## ordered TiTa<sub>0.5</sub>Nb<sub>0.5</sub>C<sub>2</sub> (space group No. 123)
MACE-MPA-0 (machine-learned potential) results
elastic constant C44: 183.1 GPa
Poisson's ratio (Hill average): 0.222
longitudinal speed of sound in a polycrystal: 8.539 km/s
transverse speed of sound in a polycrystal: 5.105 km/s
elastic Debye temperature: 762.3 K

## Al<sub>2</sub>GaN<sub>3</sub> (space group No. 164)
GW (G0W0 from PBE) results
theoretical smallest direct gap: 5.498 eV
lab value: Al2GaN3 (alloy, P63mc): band gap 4.87 eV (film, optical transmittance and reflectance)

## antifluorite rubidium selenide, -1.5% biaxial strain in the (001) plane
HSE06@PBE results
theoretical band gap: 2.66 eV

## Rh (space group Fm-3m)
GGA-PBEsol results
Poisson's ratio (Hill average): 0.248
longitudinal speed of sound in a polycrystal: 6.514 km/s
transverse speed of sound in a polycrystal: 3.771 km/s
elastic Debye temperature: 523.4 K
lab value: Poisson's ratio 0.26 (polycrystal, 295 K), longitudinal speed of sound 6 km/s, transverse speed of sound 3470 m/s, Debye temperature 480 K (0 K)

## LiNi2Si (space group Fm-3m)
r2SCAN+rVV10 results
theoretical band gap: 0.00 eV

## LiMgPdSn (space group No. 216)
GGA-PBEsol results
elastic constant C44: 69.85 GPa
Poisson's ratio (Hill average): 0.286
longitudinal speed of sound in a polycrystal: 4.658 km/s
transverse speed of sound in a polycrystal: 2.549 km/s
elastic Debye temperature: 331.8 K

## AuHf<sub>2</sub> (space group No. 139), +2.4% biaxial strain in the (001) plane
GGA-PBEsol results
resistivity times mean free path, ρλ (in the basal plane): 18.80 10⁻¹⁶ Ω m²
resistivity times mean free path, ρλ (along c): 24.44 10⁻¹⁶ Ω m²
energy relative to the unstrained cell: 9.834 meV/atom
mean in-plane stress, positive in tension: 3.138 GPa

## Mg2Pb (space group Fm-3m)
LDA results
density of states within about 0.2 eV of the Fermi level: 0.076 states/eV per atom

## ScAlN2 (space group R3m), -1.6% uniaxial strain along [1-100]
GGA-PBEsol results
longitudinal speed of sound in a polycrystal: 8.431 km/s
transverse speed of sound in a polycrystal: 3.959 km/s
elastic Debye temperature: 575.6 K

## hexagonal tungsten carbide, +2.4% uniaxial strain along [0001]
r²SCAN results
volume: 10.6 Å³ per atom
lab value: unstrained WC (P-6m2): volume 10.32 Å³/atom (diffraction)

## Ca3PCl3 (space group Pm-3m), -3% biaxial strain in the (001) plane
PET-MAD-S 1.6+D3(BJ) (machine-learned potential) results
mean lattice thermal conductivity at 300 K: 4.596 W/(m K)
lattice thermal conductivity across the c axis at 300 K: 5.156 W/(m K)
lattice thermal conductivity along the c axis at 300 K: 3.478 W/(m K)
mean lattice thermal conductivity at 300 K with a single isotope of each element: 4.702 W/(m K)

## AlCo<sub>2</sub>Ta (space group No. 123)
GGA-PBEsol results
elastic constant C13: 161.7 GPa
elastic constant C33: 326.7 GPa
elastic constant C44: 126.6 GPa
Drude plasma energy (mean over directions): 5.224 eV
Drude plasma energy (in the basal plane): 5.053 eV
Drude plasma energy (along c): 5.551 eV